{"compound": "ZrSiO4", "space_group": "P321", "system": "on the lattice of GeSiO4", "method": "PBE0@PBE", "calculated band gap [eV]": 6.90, "expt.": "unstrained ZrSiO4 (I41/amd): band gap 7.1 eV (estimate from synchrotron-excited luminescence spectra)"}
{"compound": "BST50", "space_group": "Pmm2", "method": "GGA-PBEsol", "remark": "doubtful: the cell's symmetry or starting geometry may have kept it from a lower structure", "calculated band gap [eV]": 1.79, "expt.": "BaSrTi2O6 (alloy, Pm-3m): band gap 3.46 eV (film, optical absorption edge)"}
{"compound": "Pt7Cu", "space_group": "Fm-3m", "method": "GFN1-xTB (tight binding)", "volume [Å³/atom]": 16.8, "expt.": "volume 14.77 Å³/atom (diffraction)"}
{"compound": "Al6N5P", "space_group": "Cm", "system": "-1% biaxial strain in the (001) plane", "method": "MACE-MPA-0 (machine-learned potential)", "energy relative to the unstrained cell [meV/atom]": 2.014, "mean in-plane stress, positive in tension [GPa]": -2.725}
{"compound": "Zr2GeSiS2", "space_group": "P-4m2", "system": "+1.6% biaxial strain in the (001) plane, other dimensions held", "method": "GGA-PBEsol", "mean distance to the nearest neighbour [Å]": 2.647, "shortest distance from Ge to its first shell of neighbours [Å]": 2.558, "longest distance from Ge to its first shell of neighbours [Å]": 2.842}
{"compound": "As3Ga4P", "space_group": "Pc", "method": "r2SCAN meta-GGA", "calculated band gap [eV]": 1.34, "expt.": "As3Ga4P (alloy, F-43m): band gap 1.72 eV (film, photoluminescence)"}
{"compound": "AgBi2Cu2Ni3", "space_group": "Pmm2", "system": "uniaxially strained by -1.6% along [010]", "method": "SevenNet-0 (machine-learned potential)", "remark": "doubtful: it relaxed to a cell whose proportions differ from the given one's by over 8%", "volume [Å³/atom]": 16.7}
{"compound": "Al4CuPt", "space_group": "P4/mmm", "method": "EAM (force field)", "volume [Å³/atom]": 17.4}
{"compound": "Ge2O8SiSn", "space_group": "P2/m", "system": "(001) plane strained biaxially by -0.5%", "method": "GGA-PBEsol", "static dielectric constant": 13.1}
{"compound": "Sn3Ge3As8", "space_group": "R3", "method": "GGA-PBE", "elastic constant C44 [GPa]": 12.88}
{"compound": "LuYAl2O6", "space_group": "R32", "method": "HSE06@PBE", "calculated smallest direct gap [eV]": 7.082}
{"compound": "AlGa3N2Sb2", "space_group": "Cm", "method": "GGA-PBEsol", "calculated band gap [eV]": 0.00}
{"compound": "Cd4SeTe3", "space_group": "P-43m", "system": "(111) plane strained biaxially by -0.5%", "method": "DFT-LDA", "calculated smallest direct gap [eV]": 0.220}
{"compound": "CoFeNi4Pt2", "space_group": "Pmmm", "system": "(001) plane strained biaxially by +0.8%", "method": "EAM (force field)", "energy relative to the unstrained cell [meV/atom]": 0.646, "mean in-plane stress, positive in tension [GPa]": 1.076}
{"compound": "N4PbSi2", "space_group": "Pm", "method": "DFT-LDA", "electron effective mass [m_e]": 0.34}
{"compound": "BaCaO6Zr2", "space_group": "P4/mmm", "method": "GGA-PBE", "remark": "doubtful: it includes the strain energy of another functional's geometry", "formation energy [eV/atom]": -3.39}